Calculations on YZr<sub>3</sub>P<sub>4</sub> in Pm-3m with a learned potential, at 300 K with vibrations, on a structure that the potential relaxed and DFT didn't yield a volume at 300 K from a machine-learned potential including vibrational effects of 19.13 Å³/atom.
With a learned potential, at 300 K with vibrations, on a structure that the potential relaxed and DFT didn't, we obtain for Sc<sub>2</sub>CSb in P6<sub>3</sub>/mmc a volume at 300 K from a machine-learned potential including vibrational effects of 17.84 Å³/atom.
With a learned potential, at 300 K with vibrations, on a structure that the potential relaxed and DFT didn't, we obtain for diberyllium carbide in Fm-3m a volume at 300 K from a machine-learned potential including vibrational effects of 6.81 Å³/atom. Experimentally, Be2C (Fm-3m) has a volume of 6.77 Å³/atom (diffraction).
Calculations on yttrium monosilicide in Cmcm with a learned potential, at 300 K with vibrations, on a structure that the potential relaxed and DFT didn't yield a volume at 300 K from a machine-learned potential including vibrational effects of 21.47 Å³/atom.
With a learned potential, at 300 K with vibrations, on a structure that the potential relaxed and DFT didn't, we obtain for La<sub>2</sub>Yb<sub>2</sub>Sb<sub>3</sub> in I2<sub>1</sub>3 a volume at 300 K from a machine-learned potential including vibrational effects of 31.30 Å³/atom.
With a learned potential, at 300 K with vibrations, on a structure that the potential relaxed and DFT didn't, we obtain for DyRhBi in P-62m a volume at 300 K from a machine-learned potential including vibrational effects of 21.96 Å³/atom.
Calculations on La5Pt3Al2 in I213 with a learned potential, at 300 K with vibrations, on a structure that the potential relaxed and DFT didn't yield a volume at 300 K from a machine-learned potential including vibrational effects of 25.81 Å³/atom.
Calculations on KCaAsO3 in P213 with a learned potential, at 300 K with vibrations, on a structure that the potential relaxed and DFT didn't yield a volume at 300 K from a machine-learned potential including vibrational effects of 17.98 Å³/atom.
With a learned potential, at 300 K with vibrations, on a structure that the potential relaxed and DFT didn't, we obtain for ordered Zr<sub>0.5</sub>Ti<sub>0.5</sub>Ge in Cmcm a volume at 300 K from a machine-learned potential including vibrational effects of 18.28 Å³/atom.
Calculations on Na<sub>3</sub>Li<sub>3</sub>Cr<sub>2</sub>F<sub>12</sub> garnet with a learned potential, at 300 K with vibrations, on a structure that the potential relaxed and DFT didn't yield a volume at 300 K from a machine-learned potential including vibrational effects of 11.76 Å³/atom. In the lab, it shows a volume of 11.71 Å³/atom (diffraction).
With a learned potential, at 300 K with vibrations, on a structure that the potential relaxed and DFT didn't, we obtain for Pd5HoGe3 in Amm2 a volume at 300 K from a machine-learned potential including vibrational effects of 16.24 Å³/atom.
With a learned potential, at 300 K with vibrations, on a structure that the potential relaxed and DFT didn't, we obtain for Ca<sub>3</sub>Zn<sub>4</sub>Ga<sub>7</sub> in Immm a volume at 300 K from a machine-learned potential including vibrational effects of 19.54 Å³/atom.
Calculations on LiPdSn in Cmcm with a learned potential, at 300 K with vibrations, on a structure that the potential relaxed and DFT didn't yield a volume at 300 K from a machine-learned potential including vibrational effects of 16.85 Å³/atom.
With a learned potential, at 300 K with vibrations, on a structure that the potential relaxed and DFT didn't, we obtain for ErGa<sub>2</sub> in Imma a volume at 300 K from a machine-learned potential including vibrational effects of 19.76 Å³/atom. When ErGa2 (P6/mmm) is measured, the volume is 20.66 Å³/atom (diffraction).
Calculations on Li4MgRh6Sb6 in Im-3m with a learned potential, at 300 K with vibrations, on a structure that the potential relaxed and DFT didn't yield a volume at 300 K from a machine-learned potential including vibrational effects of 18.58 Å³/atom.
Calculations on TbScNi<sub>2</sub> in Fm-3m with a learned potential, at 300 K with vibrations, on a structure that the potential relaxed and DFT didn't yield a volume at 300 K from a machine-learned potential including vibrational effects of 17.56 Å³/atom.